Calculated properties

According to GFN1-xTB (tight binding), Al4SbPAs2 in Pm (uniaxial strain ε = +0.75% along [001]) (remark: without LO-TO splitting) has a highest phonon wavenumber at q = 0 (without LO–TO splitting) of 410 1/cm.

At the WC level, cubic perovskite AlLaO3 (shear strain of +3.38% between the [001] and [110] directions) (remark: without LO-TO splitting) shows a highest phonon wavenumber at q = 0 (without LO–TO splitting) of 702 1/cm.

According to DFT-PBE, Sn3SiO8 in Cmmm (uniaxial strain ε = +3% along [001]) (remark: without LO-TO splitting) has a highest phonon wavenumber at q = 0 (without LO–TO splitting) of 750 1/cm.

According to PBE+D3(BJ), trigonal Te (+2% [11-20] uniaxial strain, lateral dimensions fixed) (remark: without LO-TO splitting) has a highest phonon wavenumber at q = 0 (without LO–TO splitting) of 128 1/cm. When unstrained Te (crystalline tellurium, P3121) is measured, the highest zone-centre phonon is 142 cm⁻¹ (Raman scattering).

According to MACE-MPA-0 (machine-learned potential), ZrGeSi2O8 in R3m (remark: without LO-TO splitting) has a highest phonon wavenumber at q = 0 (without LO–TO splitting) of 1099 1/cm.

At the DFT (LDA) level, Ga3Te4 in Fd-3m (remark: without LO-TO splitting) shows a highest phonon wavenumber at q = 0 (without LO–TO splitting) of 185 1/cm.

At the DFT-PBE level, A15 IrTi3 (uniaxial strain ε = -2.4% along [111]) (remark: without LO-TO splitting) shows a highest phonon wavenumber at q = 0 (without LO–TO splitting) of 323 1/cm.

According to PET-OMat-S (machine-learned potential), Pb2CGe in P-4m2 (remark: without LO-TO splitting) has a highest phonon wavenumber at q = 0 (without LO–TO splitting) of 415 1/cm.

According to DFT-PBEsol, ZrHfO4 in P-4m2 (uniaxial strain ε = +0.8% along [001]) (remark: without LO-TO splitting) has a highest phonon wavenumber at q = 0 (without LO–TO splitting) of 658 1/cm.

At the DFT-PBE level, wurtzite CuI in P63mc (+3% uniaxial strain along [0001]) (remark: without LO-TO splitting) shows a highest phonon wavenumber at q = 0 (without LO–TO splitting) of 124 1/cm. As measured, unstrained CuI (F-43m) has a highest zone-centre phonon of 126 cm⁻¹ (300 K, inelastic neutron scattering).

At the DFT-PBE level, Zr2SrCaO6 in Pmm2 (remark: without LO-TO splitting) shows a highest phonon wavenumber at q = 0 (without LO–TO splitting) of 738 1/cm.

According to SevenNet-0 (machine-learned potential), BiNbLi2O6 in R-3 (remark: without LO-TO splitting) has a highest phonon wavenumber at q = 0 (without LO–TO splitting) of 695 1/cm.

According to GFN1-xTB (tight binding), TaSi4C5 in P3m1 (remark: without LO-TO splitting) has a highest phonon wavenumber at q = 0 (without LO–TO splitting) of 810 1/cm.

At the DFT-PBE level, AlScPAs in Pmm2 (remark: without LO-TO splitting) shows a highest phonon wavenumber at q = 0 (without LO–TO splitting) of 359 1/cm.

At the DFT-r2SCAN level, B1 LaSb (remark: without LO-TO splitting) shows a highest phonon wavenumber at q = 0 (without LO–TO splitting) of 122 1/cm.

According to DFT-PBEsol, OsMg2H6 in Fm-3m (remark: without LO-TO splitting) has a highest phonon wavenumber at q = 0 (without LO–TO splitting) of 2097 1/cm.

At the GFN1-xTB (tight binding) level, CuAu-I GaAlAs2 (remark: without LO-TO splitting) shows a highest phonon wavenumber at q = 0 (without LO–TO splitting) of 328 1/cm.

According to PET-OMat-S (machine-learned potential), TiZr6N7 in R-3m (remark: without LO-TO splitting) has a highest phonon wavenumber at q = 0 (without LO–TO splitting) of 521 1/cm.

At the PBE+D3(BJ) level, NiBr2 in R-3m (+2.4% biaxial strain parallel to (0001)) (remark: without LO-TO splitting) shows a highest phonon wavenumber at q = 0 (without LO–TO splitting) of 196 1/cm.

According to DFT (LDA), O1-NiO2 (biaxially strained by +1.5% in the (0001) plane, cell otherwise fixed) (remark: without LO-TO splitting) has a highest phonon wavenumber at q = 0 (without LO–TO splitting) of 643 1/cm.

According to SevenNet-l3i5 (machine-learned potential), NbZr2SiO8 in Cmmm (remark: without LO-TO splitting) has a highest phonon wavenumber at q = 0 (without LO–TO splitting) of 738 1/cm.

At the DFT-PBEsol level, NiAs-type MnSb (remark: without LO-TO splitting) shows a highest phonon wavenumber at q = 0 (without LO–TO splitting) of 235 1/cm.

At the DFT-PBE level, SrC2-II in C2/c (-3% uniaxial strain along [001]) (remark: without LO-TO splitting) shows a highest phonon wavenumber at q = 0 (without LO–TO splitting) of 1868 1/cm. Experimentally, unstrained SrC2 (I4/mmm) has a highest zone-centre phonon of 1852 cm⁻¹ (Raman).

At the DFT-PBEsol level, quartz (SiO2) in P3221 (-1% biaxial strain parallel to (0001)) (remark: without LO-TO splitting) shows a highest phonon wavenumber at q = 0 (without LO–TO splitting) of 1138 1/cm. Experimentally, unstrained SiO2 (P3221) has a highest zone-centre phonon of 1157 cm⁻¹ (1.5 K, infrared reflectivity fit).